Calculated properties

[PBEsol] NaCl-type gadolinium antimonide, neutral V(Sb), antimony-rich, 32 atoms/cell: defect formation enthalpy ΔHf = 3.1 eV
[rSCAN] zinc-blende gallium(III) phosphide in F4̄3m: computed energy gap = 1.9 eV; vs measured: band gap 2.26 eV (zinc blende, indirect)
[r²SCAN+rVV10] ThSb in Fm-3m, (001) surface, 12.6 Å film: surface energy γ = 0.8 J/m2
[PBEsol] IrMn₃ in P6₃/mmc: a = 5.106 Å, lattice constant c = 3.994 Å, ρ_calc = 13.15 g/cm³, average distance from each atom to its closest neighbor = 2.433 Å, minimum atomic pair distance r_min = 2.399 Å; vs measured: IrMn3 (L12 (AuCu3 type), Pm-3m): density 11.07 g/cm³
[PBEsol] rock-salt InN in Fm-3m, neutral In vacancy, 32-atom cell: avg. 1NN radial relaxation around the defect (+ outward, − inward) = 0.156 Å, maximum host-atom displacement = 0.156 Å
[HSE06] gamma-tin(II) fluoride, (001) surface plane, 6.2 Å thick film (remark: doubtful: the step to a band edge, which was taken from another method's bands, may not hold here): ionization potential (IP) = 6.5 eV
[PBE+D3(BJ)] ReMoS₄ in C2/m, isolated sheet, N = 2 layers: N(E) within ~0.2 eV of EF = 0.455 states/eV per atom
[r²SCAN+rVV10] In₂MnO₄ in I4₁/amd, N(O), substitution level 1/16: total spin magnetic moment of the cell = 1 μB, maximum site-projected spin moment = 4.072 μB
[rev-vdW-DF2] Nb₃SeS₅ in Cm: heat of formation = -1.2 eV/atom
[r2SCAN] fcc platinum, (001) surface plane, 15.9 Å thick film: computed energy gap = 0.0 eV; vs measured: bulk Pt (Fm-3m): band gap 0 eV (a metal, no gap)
[PBE] rock-salt niobium monocarbide, (001) surface plane, 11.1 Å thick film: N(E) within ~0.2 eV of EF = 0.362 states/eV per atom
[r2SCAN] TaSnS2 in P63/mmc, neutral Sn vacancy, 32-atom cell, from the pure elements (remark: doubtful: it includes the strain energy of another functional's geometry): defect formation enthalpy ΔHf = 0.5 eV
[WC] HgCd₂Te₃ in I4̄m2, (100) surface plane, 7.1 Å thick film: ionization potential (IP) = 5.2 eV
[PBEsol] In (indium) in Im3̄m, (111) surface plane, 18.7 Å thick film: work function φ = 3.8 eV; vs measured: In (I4/mmm): work function 4.09 eV (polycrystal, photoelectric effect)
[PBE+D3(BJ)] Ga₂TeSe in P3̄m1, neutral V(Ga) (next to 1 Ga and 3 Te), supercell size: 32 atoms: avg. 1NN radial relaxation around the defect (+ outward, − inward) = -0.290 Å, maximum host-atom displacement = 1.391 Å
[PBE+D3] Ca₂NF (calcium nitride fluoride) in R3̄m, (112̄0) surface plane, 5.3 Å thick film: ionization potential (IP) = 2.7 eV